Computed values

crystal, symmetry, system, theory, remark, result, expt.
TiC3O8, Cmmm, -, GGA-PBEsol, -, cell volume per atom 9 Å³/atom, -
SnSiO4, "P-42_1m, tetragonal", -, optB88-vdW, -, harmonic mean of the directional hole effective masses 1.622 m_e, -
C11b WSi2, -, -0.75% axial strain in the [100] direction, PET-OMAD-S (machine-learned potential), without LO-TO splitting, highest phonon wavenumber at q = 0 (without LO–TO splitting) 425 cm-1, "WSi2 (I4/mmm): highest zone-centre phonon = 450 cm⁻¹ (film, Raman scattering)"
B2NP, "P-6m2, hexagonal", at 2 GPa, DFT-LDA, -, effective mass of electrons 0.10 m_e, -
CoGe, F-43m, -, GGA-PBE, -, cell volume per atom 18 Å³/atom, -
SnSb2P2I2, R3m, -, LAK, -, density of states within about 0.2 eV of the Fermi energy 0.565 states/eV per atom, -
HgZn5S6, "P3m1, trigonal", -, MS2, -, harmonic mean of the directional hole effective masses 0.583 m_e, -
Fe3SSe2, "P-3m1, trigonal", -, WC, -, net spin moment 0.9 Bohr magnetons per atom, -
rutile SnO2, -, strained +1.2% in shear between [001] and [100], rigid-ion Morse (force field), -, E(ε) − E(0) 0.675 meV per atom; shear stress τ 1.505 GPa, -
TiRh, P-6m2, -, LAK, doubtful: it relaxed to a cell whose proportions differ from the given one's by over 8%, E_form -0.5 eV atom⁻¹, "TiRh (phase not stated): formation enthalpy = -143 kJ/mol (calorimetry at 1400 K, high-temperature mixing calorimetry)"
MgPbSe2, "R-3m, rhombohedral", -, MACE-MPA-0 (machine-learned potential), -, cell volume per atom 25 Å³/atom, -
LaIr5, "P6/mmm, hexagonal", -, revTPSS, -, cell volume per atom 18 Å³/atom, volume = 17.63 Å³/atom (diffraction)
RbIn2FeF10, Pmma, -, PBE+U, -, E_form -2.8 eV atom⁻¹, -
CaCdSi2O6, "C2/c, monoclinic", -, r2SCAN meta-GGA, -, softest optical mode frequency at q = 0 (negative if unstable) 77.22 cm-1; mean electronic dielectric constant ε∞ 3.036; directionally averaged long-wavelength refractive index 1.742, -
Pb2HfZrO6, "I4mm, tetragonal", -, r2SCAN meta-GGA, -, effective mass of electrons 0.33 m_e, -
HfMo2N3, P-3m1, -, PBE+rVV10L, -, E_form -0.8 eV atom⁻¹, -
Zr3N2O3, Cmc21, "+2% biaxial strain in the (100) plane, other dimensions held", GGA-PBEsol, -, ⟨dNN⟩ 2.092 Å; shortest O nearest-neighbour distance 2.078 Å; maximum distance from O to its first-shell neighbors 2.361 Å, -
TaReSi, "Ima2, orthorhombic", +1.5% isotropic strain within the (100) plane, LAK, -, calculated E_gap 0.0 eV, "unstrained TaReSi (Ima2): band gap = 0 eV (a metal, no gap)"
BaBi2V2O9, "Cmc2_1, orthorhombic", -, PBE+U, -, largest on-site spin moment 0.000 Bohr magnetons, -
Bi3AsO7, "P-1, triclinic", -, DFT-LDA, -, "calculated direct gap Eg,dir 2.062 eV", -
FeCr2Ge2O8, P21/c, -, r2SCAN meta-GGA, -, net spin moment 0.2 Bohr magnetons per atom, -
ReSSe, "P-6m2, hexagonal", -, PBE+D3(BJ), -, density of states within about 0.2 eV of the Fermi energy 0.849 states/eV per atom; isotropic shear modulus μ (Hill approximation) 31.31 GPa; Young's modulus E in the Hill approximation 73.01 GPa; C11 86.43 GPa; C12 -9.23 GPa; C13 26.21 GPa, -
CdI2, "R-3m, rhombohedral", at 3 GPa, DFT-LDA, -, cell volume per atom 31 Å³/atom, CdI2 (P3m1) at ambient pressure: volume = 35.45 Å³/atom (diffraction)
β-tridymite SiO2, -, at 6 GPa, non-SCC DFTB (tight binding), -, cell volume per atom 16 Å³/atom, SiO2 (P63/mmc) at ambient pressure: volume = 15.23 Å³/atom (diffraction)
SnI4, "P-43m, cubic", -, r2SCAN+D3(BJ), -, softest optical mode frequency at q = 0 (negative if unstable) 40.17 cm-1, -
Si2GeSn, P-4m2, +0.8% uniaxial strain along [110], PET-OMAD-S (machine-learned potential), -, E(ε) − E(0) 0.338 meV per atom; tension-positive uniaxial stress 0.564 GPa, -
HfTiS4, "I-4m2, tetragonal", at 5 GPa, GGA-PBEsol, -, cell volume per atom 19 Å³/atom, -
CuCrHfSe4, "P2/m, monoclinic", "ε = +2% along [001], all other strain components zero", GGA-PBEsol, -, ⟨dNN⟩ 2.545 Å; shortest Cu nearest-neighbour distance 2.495 Å; maximum distance from Cu to its first-shell neighbors 2.658 Å, -
CuPt-ordered InGaSb2, -, "ε_biax = +2% in the (0001) plane, all other strains zero", GGA-PBEsol, without LO-TO splitting, highest phonon wavenumber at q = 0 (without LO–TO splitting) 197 cm-1, -
NbV2MoO6, R3, -, GGA-PBE, doubtful, net spin moment 0.3 Bohr magnetons per atom, -
Fe5Pd, "P-3m1, trigonal", -, GGA-PBEsol, not the ground state, cell volume per atom 12 Å³/atom, -
V3Ti3Al2C4, P3m1, -, GGA-PBE, -, calculated E_gap 0.0 eV, -